DFT results

## Sb3Se2 (R-3m, no. 166), V_Sb[0] (3-fold site), in the antimony-rich limit, using a cell of 35 atoms
r2SCAN+D3(BJ) results
formation energy: 0.67 eV

## PbCO2Cl (1 1 0) (C2/m, no. 12), film 12.4 angstroms in thickness
r²SCAN results
conduction band minimum below the vacuum level: 3.31 eV

## TaMo2Si6 (C222, no. 21), V_Mo[0], 36-atom simulation cell
r²SCAN results
electronic density of states near the Fermi level (within about 0.4 eV): 0.291 states/eV per atom

## NiTi (P21/m)
HSE results
remark: doubtful: it includes the strain energy of another functional's geometry
enthalpy of formation: -0.38 eV/atom
lab value: NiTi (phase not stated): formation enthalpy = -0.345 eV/atom (298 K)

## MgTa2O6 (P42/mnm)
r²SCAN results
calculated largest eigenvalue gap in the neighborhood of the Fermi level: 3.354 eV
calculated highest occupied to lowest unoccupied eigenvalue gap: 3.354 eV
lab value: band gap = 4.28 eV (absorption edge in optical transmission)

## Zr4BTe4 (0 1 0) (C2/m, no. 12), film 5.6 angstroms in thickness
HSE results
calculated electronic band gap: 0.00 eV

## MgNiSi (P4/nmm), (100) surface, 5.8 Å film
WC results
remark: doubtful
electronic density of states near the Fermi level (within about 0.2 eV): 0.595 states/eV per atom

## Fe12GaSn (P2/m)
vdW-DF2 results
electronic density of states near the Fermi level (within about 0.4 eV): 0.937 states/eV per atom
spin polarization near E_F: -1.50 %
maximum site-projected spin moment: 2.351 Bohr magnetons

## Si2Te2I (P-1, no. 2)
PBEsol+D3(BJ) results
hole effective mass m_h* harmonically averaged over directions: 0.530 mₑ

## ordered CaSn0.5Si0.5O3 (C2/m, no. 12)
r2SCAN+D3(BJ)-ATM results
CBM effective mass: 0.43 mₑ

## Ge3Si2C (P3m1, no. 156)
GGA-PBEsol results
electronic density of states near the Fermi level (within about 0.2 eV): 0.105 states/eV per atom
G_Hill: 57.49 GPa
Hill-averaged Young's modulus: 142.8 GPa
C11: 162.3 GPa
C12: 53.97 GPa
C13: 45.90 GPa

## Ca5Ag4Zn (1 0 1) (P4/mmm, no. 123), film 14.3 angstroms in thickness
HSE results
electronic density of states near the Fermi level (within about 0.2 eV): 0.560 states/eV per atom